Li8GeO6 [P6_3cm, No. 185], +3% [1-100] uniaxial strain; r2SCAN meta-GGA; computed direct gap Eg,dir: 4.319 eV
AlInAsP [Pmm2, No. 25]; HSE06 hybrid DFT; computed direct gap Eg,dir: 1.905 eV
TiHfS4 [P-3m1, No. 164], +1.2% [0001] uniaxial strain; DFT-LDA (remark: doubtful: the gap is so narrow that the bands may be crossed or inverted); computed direct gap Eg,dir: 0.348 eV
Ga5Al3N8 [Cm], -1.2% biaxial strain in the (001) plane; DFT-LDA; computed direct gap Eg,dir: 2.598 eV
ceria (CeO2); HSEsol; computed direct gap Eg,dir: 3.752 eV [experiment: smallest direct gap 3.27 eV (cubic fluorite, powder, UV-vis absorption)]
AlGa3PAs3 [Cm, No. 8]; AM05; computed direct gap Eg,dir: 0.911 eV
Sn2S3Se [P3m1, No. 156], applied [11-20]–[1-100] shear of +0.75%; HSE06@PBE; computed direct gap Eg,dir: 1.741 eV
YAlO3 [Pnma]; HSE06@PBE; computed direct gap Eg,dir: 7.700 eV